DFT results

Compound, Symmetry, System, Method, Remark, Result, lab value
TaW2MoP4, P-6m2, "Cl substituting for P (next to 3 Ta and 3 W), 1 in 16", rev-vdW-DF2, -, density of states within about 0.4 eV of the Fermi level 0.466 states/eV per atom, -
Y4ZnAl, -, "slab cut parallel to the (101) plane, about 10 Å thick, with Lu for the outermost Y", PBEsol, -, work function 3.1 eV, -
Ca2Ni3GaSi4, "P-4m2, no. 115", "Hf substitutional on Ca (Hf_Ca), 1 in 8", r2SCAN, -, lattice constant a 3.926 Å; lattice constant c 9.903 Å; mean distance from the doped site to its 16 nearest neighbours 3.039 Å; change in volume per atom -1.596 %, -
ditantalum nitride (Ta2N), "P-31m, no. 162", "Ba substitutional on Ta (Ba_Ta), 1 in 18", AM05, -, density of states within about 0.4 eV of the Fermi level 0.368 states/eV per atom, -
TaMoC2, "P-6, no. 174", "neutral Mo vacancy (V_Mo) (3-fold site), 36-atom cell, from the pure elements", SCAN, doubtful: it includes the strain energy of another functional's geometry, defect formation energy 3.7 eV, -
La2YSc, "Cm, no. 8", "neutral Y vacancy (V_Y), 36-atom cell, from the pure elements", PBEsol, -, defect formation energy 1.6 eV, -
Ga2SeS, R3m, "sheet, 1 layer", r2SCAN+D3(BJ), -, hole mass (harmonic mean over directions) 3.127 m_e, -
chalcopyrite CuBS2, -, "Pd substitutional on Cu (Pd_Cu), 1 in 8", PBEsol, "doubtful: the moment doesn't fit the electron count, so bands are partly filled on this k-mesh", net spin moment of the cell 0.850 μB; largest spin moment on one atom 0.318 μB, -
lithium thiogallate (LiGaS2), "I-42d, no. 122", -, PBEsol, doubtful, theoretical band gap 2.9 eV, "LiGaS2 (Pna21): optical gap = 4.02 eV (at 80 K, from a Tauc plot of absorption, on a single crystal)"
Al2SbBi, "I-42d, no. 122", -, SevenNet-l3i5 (machine-learned potential), -, energy of formation 0.0 eV per atom, -
VSnPt2Se8, "C2/m, no. 12", "freestanding sheet, 1 layer", rVV10, -, density of states within about 0.2 eV of the Fermi level 0.439 states/eV per atom; largest spin moment on one atom 1.165 μB, -
ScTa8, "I4/mmm, no. 139", -, r2SCAN, -, density of states within about 0.4 eV of the Fermi level 1.323 states/eV per atom, -
Y2PtSi3, P6/mmm, "Ge substituting for Si, 1 in 12", optB88-vdW, doubtful: it includes the strain energy of another functional's geometry, substitution energy 0.3 eV, -
SnZrO3, "R-3, no. 148", "freestanding sheet, 1 layer", rVV10, -, hole mass (harmonic mean over directions) 1.560 m_e, -
K2Na2ThO4, "C2/m, no. 12", "Ca substitutional on K (Ca_K), 1 in 6", DD-RSH-CAM, -, theoretical widest gap near the Fermi level 3.088 eV; theoretical gap between filled and empty levels 1.494 eV; net spin moment of the cell 1 μB; largest spin moment on one atom 0.024 μB, -
Y2FeGa6, "Fm-3m, no. 225", "(111) surface plane, 4.9 Å film", PBEsol, -, mean distance to the nearest neighbour 2.576 Å; distance between the film's outermost nuclei 2.852 Å; shortest distance between two atoms 2.444 Å, -
Pt2Ni3, "I4/mmm, no. 139", -, optB88-vdW, doubtful: it includes the strain energy of another functional's geometry, energy of formation 0.0 eV per atom, -
beta-indium monoselenide, -, "Hg substitutional on In (Hg_In), 1 in 16", LDA, doubtful: it includes the strain energy of another functional's geometry, substitution energy 1.0 eV, -
infinite-layer SrCuO2, P4/mmm, "As substituting for Cu, 1 in 8", r2SCAN, -, lattice constant a 3.921 Å; lattice constant c 3.457 Å; mean distance from the doped site to its 4 nearest neighbours 1.931 Å; change in volume per atom 1.084 %, -
AgInGa4Te8, "C2, no. 5", -, PET-MAD-S 1.6 (machine-learned potential), -, energy of formation -0.4 eV per atom, -
Fe3Ga, -, "(10-10) film, about 13 Å thick, with Ni for the outermost Fe", HSE06, doubtful, work function 4.7 eV, -
Hf6VSb2, "P31m, no. 157", "neutral Hf vacancy (Vac_Hf) (14-fold site), 27-atom cell", HSE06, -, density of states within about 0.4 eV of the Fermi level 0.518 states/eV per atom, -
NaCdAs, "Pnma, no. 62", "(001) surface plane, 12.0 Å film", HSE06, -, theoretical smallest direct gap 0.477 eV, -
Ta3W3C2N4, "P3m1, no. 156", -, PBEsol, -, energy of formation -0.8 eV per atom, -